DFT results

Bi5S7 (space group C2/m) by r²SCAN+rVV10 -> shear modulus 15 GPa, elastic modulus (E) 40 GPa
Au2ThF8 (space group P-1) by HSE06 hybrid DFT -> calculated Eg^dir 3.22 eV
K2NiF4-type Ba2RuO4 by r2SCAN meta-GGA -> Ep,mid/Ep,max of the three principal plasma energies 0.40, solar absorptance of a flat surface 71 %, T_vis (daylight, 10 nm thick film) 89 %, LSPR quality factor −ε′/ε″ (λ = 633 nm) 0.00, spectral reflectance at 633 nm 8 %
Sc4GaS3 (space group I4/mmm) by r2SCAN meta-GGA -> intrinsic resistivity at 300 K 23.5 uOhm cm
ZrSnO3 (space group R-3) by HSE06 hybrid DFT -> calculated energy gap 3.17 eV
Hf3ZnSi3 (space group C2/m) by r2SCAN meta-GGA -> B0 151 GPa
stannite-type Cu2ZnGeS4, temperature: 300 by Boltzmann equation in PET-MAD, on a structure that the potential relaxed and DFT didn't -> κC/(κP + κC) at 300 K (phonon BTE, ML potential) 2.02 %, fraction of the scattering of heat-carrying phonons arising from four-phonon (4ph) processes at 300 K in a Boltzmann transport calculation with a machine learning interatomic potential (MLIP) 17.7 %, MLIP-BTE mean free path Λ50 at 50% thermal conductivity accumulation at 300 K 146.7 nm, BTE-calculated a-axis lattice thermal conductivity κL at T = 300 K using a machine learning potential (MLP) 7.60 W/m·K, lattice contribution to the thermal conductivity along b at 300 K (Boltzmann transport, ML interatomic potential) 7.60 W/m·K, κph ∥ c (300 K, BTE, ML potential) 7.30 W/m·K
Bi2In2Se5 (space group P-3m1) by r²SCAN+rVV10 -> net spin moment 0.00 Bohr magnetons per atom
Ni4Ga3Ge (space group R3), (01-12)-oriented surface, spin-restricted by r2SCAN meta-GGA -> γ_surf 1.48 J/m^2
Ba6Y2Ga4O15 (space group P2/c) by HSE06 hybrid DFT -> E_form -2.72 eV per atom
ScRu2Al (space group P4/mmm), (221)-oriented surface by r2SCAN meta-GGA -> vacuum work function 3.94 eV
InSbTe3 (space group R3m), (11-20)-oriented surface by r2SCAN meta-GGA -> γ_surf 0.28 J/m^2
MnGa2 (space group P-1) by r2SCAN meta-GGA -> mean atomic volume 15.1 Å³ per atom
Tm2MgGe2 (space group P4/mbm) by r2SCAN meta-GGA -> ρ_calc 7.90 g/cm³, decomposition energy (negative if stable) -24 meV per atom, density of states at the Fermi level 0.24 per eV per atom
cubic GeTe (space group Fm-3m) by HSE06 hybrid DFT -> calculated energy gap 0.54 eV [observed: GeTe (amorphous): optical gap = 0.7 eV (amorphous)]
KVO2(SO4) (space group P212121) by Meep, on r²SCAN+U with the gap of HSE06 -> wire-grid polarizer extinction ratio at 193 nm 10.4 dB, TM transmittance of the wire-grid polarizer at 193 nm 49 %
La3Al11 (space group Immm) by r2SCAN meta-GGA -> ρ_calc 4.03 g/cm³, decomposition energy (negative if stable) -2 meV per atom, cohesive energy Ec 4.08 eV per atom, density of states at the Fermi level 0.25 per eV per atom
ScTaGe (space group P4/nmm), (001) surface by r²SCAN+rVV10 -> γ_surf 1.31 J/m^2
Ti2N (space group Fd-3m) by r2SCAN meta-GGA -> E_form -1.37 eV per atom [observed: Ti2N (P42/mnm): formation enthalpy = -1.373 eV/atom (handbook value quoted as experimental)]
LiGdTe2 (space group R-3m) by HSE06 hybrid DFT -> HSE06 maximum zone-center phonon frequency without the non-analytical term correction 205 cm⁻¹
Fe3GaC (space group R-3m) by r2SCAN meta-GGA -> maximum magnetic moment on an individual atom 2.29 μB, magnetization 0.00 T, absolute DOS spin polarization at EF 0.00 %, energy by which FM order is favored over the best competing order -117 meV per magnetic atom
Ca5Ga2As6 (space group Pbam) by r²SCAN+rVV10 -> ρ_calc 4.28 g/cm³, decomposition energy (negative if stable) -20 meV per atom, cohesive energy Ec 3.87 eV per atom [observed: density = 4.11 g/cm³ (orthorhombic, directly measured)]
NdPdI (space group P-3m1) by Boltzmann equation in r²SCAN+rVV10 -> off-diagonal fraction κOD/κL at 300 K (BTE, r2SCAN) 8.00 %, κ_lat anisotropy (most conductive over least conductive direction) at T = 300 K in r2SCAN with a dispersion correction 3.08, minimum principal component of κph(300 K) from the BTE at the r²SCAN level 0.54 W/m·K, mode-averaged phonon linewidth normalized by frequency at 300 K in r2SCAN with van der Waals corrections 3.2 %, lattice thermal conductivity (κxx + κyy + κzz)/3 at 300 K (r2SCAN, BTE) 1.30 W/m·K
TiMn (space group Pm-3m) by revTPSS -> net spin moment 0.35 Bohr magnetons per atom